Calculated properties

With LAK, we obtain for Fe4Co3Ni (P4/mmm) a net moment of 2.29 μB per atom. Calculations on VSnS2Se2 (P3m1) (+2% equibiaxial strain in (0001), other strain components zero) with PBE+D3(BJ) yield a net moment of 0.17 μB per atom. With LDA, we obtain for Mo3Zr2N5 (R-3m) an energy of formation of -1.18 eV per atom. Calculations on Ru5Co3Al8 (Pmmm) (+3.38% shear strain between [010] and [001]) with optB88-vdW yield a density of states within about 0.4 eV of the Fermi level of 0.592 states/eV per atom. Calculations on rock-salt HfN (Fm-3m) with GGA-PBEsol yield a density of states within about 0.2 eV of the Fermi level of 0.312 states/eV per atom and a mean Fermi velocity of 10.73 10⁵ m/s. Calculations on cubic diamond (carbon) (-0.5% (001) biaxial strain) with GGA-PBE yield a volume of 5.7 Å³ per atom. In experiments on unstrained C (Fd-3m), the volume is 5.67 Å³/atom (diffraction). With HSE06@PBE, we obtain for cubic lanthanum aluminium oxide (Pm-3m) (+1.5% equibiaxial strain in (001), other strain components zero) a calculated band gap of 4.96 eV. Measurements on unstrained LaAlO3 (perovskite, R-3c) find a band gap of 5.6 eV. With GGA-PBEsol, we obtain for BaAl2HfO6 (P4/mmm) a lattice constant a of 3.731 Å, a lattice constant c of 7.433 Å, a density of 7.475 g/cm³ and a mean distance to the nearest neighbour of 1.991 Å. With GGA-PBE, we obtain for ZrVN2 (Pmmm) a lattice constant a of 3.126 Å, a lattice constant b of 3.158 Å, a lattice constant c of 4.410 Å, a density of 6.492 g/cm³, a mean distance to the nearest neighbour of 2.205 Å and a shortest distance from Zr to its first shell of neighbours of 2.205 Å. Calculations on InAlO2 (P4/mmm) with LDA (remark: doubtful: it includes the strain energy of another functional's geometry) yield an energy of formation of -1.74 eV per atom. Calculations on KI (Fm-3m) with SCAN yield a calculated band gap of 4.56 eV. Experimentally, KI (Fm-3m) has an optical gap of 5.8 eV (lowest absorption peak). Calculations on BiSbSeTe2 (Imm2) (+2.25% uniaxial deformation along [100]) with GGA-PBE yield a longest distance from Sb to its first shell of neighbours of 3.338 Å and a mean transverse strain of -1.049 %. With SCAN, we obtain for Ti3Co3Ge2Si (P-6) a density of states at the Fermi level of 0.769 states/eV per atom. Calculations on cubic strontium hafnium oxide (Pm-3m) with AM05 yield a volume of 13.9 Å³ per atom. With rev-vdW-DF2, we obtain for TaGe2Sb (P3m1) a volume of 24.7 Å³ per atom. With GGA-PBEsol, we obtain for beta-manganese(IV) oxide (P42/mnm) (-0.5% (001) biaxial strain) a strain normal to the (001) plane of 0.368 %. Calculations on half-Heusler TiPtGe (F-43m) with PET-OMat-S (machine-learned potential) yield a volume of 17.9 Å³ per atom. Calculations on cobalt monophosphide (P-6m2) with PET-OMat-S (machine-learned potential) yield an energy of formation of -0.35 eV per atom. In the lab, CoP (Pnma) shows a formation enthalpy of -35 kcal/mol (298 K). Calculations on a nanosheet of TaWMoS6 with GGA-PBEsol yield a work function of 5.77 eV. With HSE06@PBE, we obtain for MgGaAlO4 (Imma) a calculated smallest direct gap of 5.694 eV. With HSE06, we obtain for WSeTe (P63mc) (-0.75% (0001) biaxial strain) a calculated smallest direct gap of 1.932 eV. With GGA-PBEsol, we obtain for Y2InGaO6 (P-3m1) a volume of 14.0 Å³ per atom. Calculations on Nd2PdO4 (I4/mmm) with GGA-PBE (remark: doubtful) yield a density of states within about 0.2 eV of the Fermi level of 0.484 states/eV per atom and a spin polarisation near the Fermi level of 36.05 %. Calculations on Ba2TiSnO6 (Fm-3m) (using the Ba2ZrSnO6 cell parameters) with SevenNet-l3i5 (machine-learned potential) yield a lowest optical phonon at the zone centre (negative if imaginary) of 97.76 cm⁻¹. With GGA-PBE, we obtain for Ga5PAs2Sb2 (R3m) (remark: without LO-TO splitting) a top optical phonon of 341 cm⁻¹. With GGA-PBEsol, we obtain for Ru3NiPt2Al6 (Cmmm) a density of states within about 0.4 eV of the Fermi level of 0.296 states/eV per atom. Calculations on Zr3GeO8 (Pmmm) (+1% uniaxial strain along [010]) with LAK yield a hole mass (harmonic mean over directions) of 2.202 m_e, an energy relative to the unstrained cell of 1.221 meV/atom and a uniaxial stress, positive in tension of 3.466 GPa. Calculations on Pb3SSeTe (P3m1) with LDA yield a lowest optical phonon at the zone centre (negative if imaginary) of 51.69 cm⁻¹. With GGA-PBEsol, we obtain for TiWO5 (I4mm) an energy of formation of -2.43 eV per atom. Calculations on W2Mo2S5Se3 (P3m1) (+3.6% biaxial strain in the (0001) plane, other dimensions held) with PET-MAD-S 1.6+D3(BJ) (machine-learned potential) yield an energy relative to the unstrained cell of 38.36 meV/atom and a mean in-plane stress, positive in tension of 8.319 GPa. Calculations on BaCdAs2O7 (P-1) (+3% equibiaxial strain in (001), other strain components zero) with HSE06@PBE yield a calculated band gap of 4.26 eV. With r²SCAN, we obtain for In4AlPAs4 (Cm) (-3% equibiaxial strain in (010), other strain components zero) a mean distance to the nearest neighbour of 2.494 Å, a shortest distance from As to its first shell of neighbours of 2.402 Å and a longest distance from As to its first shell of neighbours of 2.590 Å.